Computed values

Compound; Space group; Case; Functional; Remark; Result; experiment
Y6Pd2LiAg3; I4mm; -; GGA-PBEsol; -; computed band gap 0.00 eV; -
Y2ZrP3; I4/mmm, No. 139; (001) in-plane biaxial strain of -1%; r²SCAN; -; lowest optical phonon at the zone centre (negative if imaginary) 106.6 cm⁻¹; -
zircon-type hafnium silicate; -; +2% biaxial strain in (100), no Poisson relaxation; LDA; -; computed band gap 5.17 eV; unstrained HfSiO4 (amorphous): band gap = 6.0 eV
Cu2SiSTeSe; P21, No. 4; -; GGA-PBEsol; doubtful: two programs disagree under PBEsol; mean electron effective mass 0.48 m_e; -
Cs3SO4F; P-43m; -; SevenNet-l3i5 (machine-learned potential); -; lowest optical phonon at the zone centre (negative if imaginary) 22.83 cm⁻¹; -
chalcopyrite magnesium silicon arsenide; -; -; MS-B86bl; -; computed band gap 1.52 eV; band gap = 1.83 eV
Te4Sb3AsCl4; Cm; -1% biaxial strain in the (001) plane; rVV10; without LO-TO splitting; highest zone-center phonon frequency 198 cm-1; -
Pt2AuZn3; P4/mmm, No. 123; at 4.5 GPa; GGA-PBEsol; -; density of states within about 0.2 eV of the Fermi level 0.259 states/eV per atom; -
ZrPd3Au2; Cmmm, No. 65; (001) in-plane biaxial strain of -1%; GGA-PBEsol; -; volume 16.0 Å³/atom; -
La2Pd2GeAs; P-6m2, No. 187; -; r²SCAN; -; density of states within about 0.2 eV of the Fermi level 0.523 states/eV per atom; -
HgGa4P4Te; R3m, No. 160; (0001) in-plane biaxial strain of -1.2%; r2SCAN+rVV10; -; "density of states within about 0.2 eV of the Fermi level 0.071 states/eV per atom; energy relative to the unstrained cell 3.312 meV/atom; mean in-plane stress, positive in tension -1.944 GPa"; -
hexagonal boron nitride; -; -; DD-RSH-CAM; -; computed smallest direct gap 7.085 eV; BN (hexagonal (layered), P63/mmc): smallest direct gap = 6.42 eV (film, 300 K, photocurrent excitation spectroscopy)